MACE-MPA-0 (machine-learned potential) predicts that Zn8S3O2SeTe2 (Pmm2, orthorhombic) has a mean atomic volume of 20.2 Å³ per atom.
r2SCAN predicts that Sc3Ir2Cu (P2/m, monoclinic) has a mean atomic volume of 16.8 Å³ per atom.
EAM (force field) gives TiTa5Pt2 (P-4m2) a mean atomic volume of 18.0 Å³ per atom.
LDA gives Al2SiGeO6 (P31m, trigonal) a mean atomic volume of 11.1 Å³ per atom.
TM gives CaMg4Ge3 (P4/mmm, tetragonal) a mean atomic volume of 21.4 Å³ per atom.
MACE-MPA-0 (machine-learned potential) predicts that Zr3Pd2NiAl3 (P-62m, hexagonal) (remark: doubtful: it relaxed to a cell whose proportions differ from the given one's by over 8%) has a mean atomic volume of 17.3 Å³ per atom.
r2SCAN+rVV10 gives La2NiGa6 (Fm-3m, cubic) a mean atomic volume of 19.4 Å³ per atom.
GAM predicts that Hf4FeZn (P4/mmm) (remark: doubtful: a missing or small moment may come from starting with too little spin, or none) has a mean atomic volume of 18.9 Å³ per atom.
MACE-MPA-0+D3(BJ) (machine-learned potential) gives Ba2Sr2HfSnS8 (Pm, monoclinic) a mean atomic volume of 28.0 Å³ per atom.
r2SCAN gives Cu4Al4S4TeSe3 (Pm, monoclinic) a mean atomic volume of 20.6 Å³ per atom.
MACE-MPA-0 (machine-learned potential) gives Ti4C3O (Pm-3m, cubic) a mean atomic volume of 10.0 Å³ per atom.
PBEsol predicts that CdAs2 (P21/c, monoclinic) has a mean atomic volume of 27.2 Å³ per atom.
PBEsol gives Cd3ZnS3Te (Pm) a mean atomic volume of 25.3 Å³ per atom.
HSE06 gives Ba2HfZrSn4O14 (C2, monoclinic) a mean atomic volume of 16.3 Å³ per atom.
LDA predicts that TaNbSnTe6 (Cm, monoclinic) has a mean atomic volume of 27.4 Å³ per atom.
SOGGA predicts that Ti2Ru6B (Fm-3m, cubic) has a mean atomic volume of 13.1 Å³ per atom.
PET-OMat-S (machine-learned potential) gives Ni6AuAg3Sn2 (P3m1, trigonal) a mean atomic volume of 16.3 Å³ per atom.
r2SCAN gives Pd5Sn (R32, rhombohedral) a mean atomic volume of 15.6 Å³ per atom.
SevenNet-l3i5 (machine-learned potential) gives La3Pd3Ge (Imm2, orthorhombic) a mean atomic volume of 25.1 Å³ per atom.
PBEsol predicts that rock-salt LaTe (Fm-3m, cubic) has a mean atomic volume of 32.6 Å³ per atom. In experiments on it, the volume is 33.11 Å³/atom (diffraction).
PET-OMat-S (machine-learned potential) predicts that NpPt (Cmcm, orthorhombic) has a mean atomic volume of 22.6 Å³ per atom.
rVV10 gives Mg2MnIBr5 (Cm, monoclinic) a mean atomic volume of 28.3 Å³ per atom.
MACE-MPA-0 (machine-learned potential) predicts that CdHfTiO5 (Cmc21, orthorhombic) has a mean atomic volume of 13.8 Å³ per atom.
HSE06 gives TaTiSi (P4/mbm, tetragonal) a mean atomic volume of 15.6 Å³ per atom.
PBEsol gives MgSn2Sb2 (Cmc21) a mean atomic volume of 27.4 Å³ per atom.
r2SCAN predicts that Mn2Fe2PdNi5 (Pmmm, orthorhombic) has a mean atomic volume of 12.0 Å³ per atom.
r2SCAN0 predicts that 3C-AlN has a mean atomic volume of 10.3 Å³ per atom. In the lab, AlN (P63mc) shows a volume of 10.43 Å³/atom (diffraction).
SevenNet-l3i5 (machine-learned potential) predicts that Ru2SnPb3 (Fmm2, orthorhombic) has a mean atomic volume of 22.1 Å³ per atom.
BEEF-vdW predicts that Mg2ZrIr3 (Cmmm, orthorhombic) has a mean atomic volume of 16.2 Å³ per atom.
rev-vdW-DF2 predicts that Ti2MoCo (P4/mmm, tetragonal) has a mean atomic volume of 14.2 Å³ per atom.
HSE06+D3(BJ) predicts that TeSeF (P-1, triclinic) has a mean atomic volume of 21.3 Å³ per atom.
PET-OMAD-S (machine-learned potential) predicts that Ti2In2N (R-3m) has a mean atomic volume of 16.0 Å³ per atom.